Computed values

Crystal, Symmetry, System, Method, Result, lab value
ordered Cd₀.₈Hg₀.₂Te, No. 44, -, GW (G0W0@r2SCAN), calculated minimum direct energy gap 1.111 eV, "Cd0.8Hg0.2Te (alloy, F-43m): band gap 1.05 eV (300 K, optical transmission)"
ordered Si₀.₇₅Ge₀.₂₅TeI, No. 1, -, HSE06+D3(BJ), calculated minimum direct energy gap 1.401 eV, -
ordered KNaS₀.₅Se₀.₅, No. 99, -, B1WC, calculated minimum direct energy gap 3.203 eV; median energy of optical transitions 6.701 eV, -
Ni₂GeO₆, No. 12, -, rVV10, calculated minimum direct energy gap 1.272 eV, -
Cd₄Zn₃Se₇, No. 160, -, revPBE0+SOC, calculated minimum direct energy gap 2.224 eV, -
PbN₃Cl, No. 11, "+2.4% uniaxial strain along [001], other dimensions held", HISS, calculated minimum direct energy gap 4.201 eV, -
RbKCdO2, I4mm, -, HSE, calculated minimum direct energy gap 3.040 eV, -
ordered Hf₀.₅Zr₀.₂₅Ti₀.₂₅O₂, No. 35, +2.4% biaxial strain in the (001) plane, HSEsol, calculated minimum direct energy gap 4.311 eV; energy difference ΔE with respect to the unstrained lattice 16.14 meV per atom; average in-plane stress (tensile positive) 8.797 GPa, -
LiSc₂NbO₆, No. 146, -, evGW@r2SCAN, calculated minimum direct energy gap 6.582 eV, -
ordered In₀.₅GaAl₀.₅O₃, No. 148, -, QSGW, calculated minimum direct energy gap 6.182 eV, -
LaCu2BiO2Se2, P4mm, "+1.5% biaxial strain in the (100) plane, other dimensions held", HSE, calculated minimum direct energy gap 0.863 eV; energy difference ΔE with respect to the unstrained lattice 4.370 meV per atom; average in-plane stress (tensile positive) 2.531 GPa, -
KCuCl₂, No. 166, +1% biaxial strain in the (0001) plane, HSE, calculated minimum direct energy gap 5.073 eV, -
LiKSO₄, No. 82, -, r²SCAN, calculated minimum direct energy gap 6.084 eV, -
ordered Ge₀.₂Si₀.₈, No. 119, at 1 GPa, MS1, calculated minimum direct energy gap 1.050 eV, -
Cu2ZnSiS4, Pmn21, at 10 GPa, HSE, calculated minimum direct energy gap 3.097 eV, "Cu2ZnSiS4 (wurtz-stannite, Pmn21) at ambient pressure: smallest direct gap 3.39 eV (single crystal, E perpendicular to c, extrapolated to 0 K, piezoreflectance)"
ZrTiS4Br4, C2, -, r2SCAN+rVV10, calculated minimum direct energy gap 1.260 eV, -